First-principles data

Experimentally, VCo2Sn (Fm-3m) has a volume of 13.37 Å³/atom (diffraction). PW91 predicts that Heusler VCo2Sn has a mean atomic volume of 13.6 Å³ per atom. PET-OMAD-S (machine-learned potential) predicts that monoclinic ordered In0.375Ga0.125Al0.5P0.75As0.25 (space group Cm, #8) has a mean atomic volume of 22.8 Å³ per atom. GGA-PBEsol gives Pb2SSe (space group P4/nmm) a mean atomic volume of 27.0 Å³ per atom. r2SCAN meta-GGA gives monoclinic ordered In0.2Al0.8P (space group Cm, #8) a mean atomic volume of 21.5 Å³ per atom. r2SCAN meta-GGA predicts that trigonal Al1 As3 Ga2 (space group P3m1, #156) has a mean atomic volume of 22.8 Å³ per atom. GGA-PBEsol gives Ru3Pt (space group Imm2) a mean atomic volume of 13.7 Å³ per atom. GGA-PBEsol predicts that trigonal Cd3 Mg3 S1 Se11 Zn6 (space group P31m, #157) has a mean atomic volume of 24.4 Å³ per atom. GGA-PBEsol predicts that monoclinic Al1 Cd1 Hg1 Pd1 (space group Pm, #6) has a mean atomic volume of 18.4 Å³ per atom. GGA-PBEsol gives Al2GaP2As (space group P3m1) a mean atomic volume of 21.2 Å³ per atom. PBEsol+D3 gives monoclinic ordered Ge1.5Sn1.5N4 (space group Pm, #6) a mean atomic volume of 14.4 Å³ per atom. DFT-LDA gives tetragonal Br1 Cl1 Ti1 (space group P4/nmm, #129) a mean atomic volume of 20.5 Å³ per atom. As measured, Ag2O (Pn-3m) has a volume of 17.50 Å³/atom (diffraction). GGA-PBE gives cubic Ag2O (space group Pn-3m) a mean atomic volume of 18.6 Å³ per atom.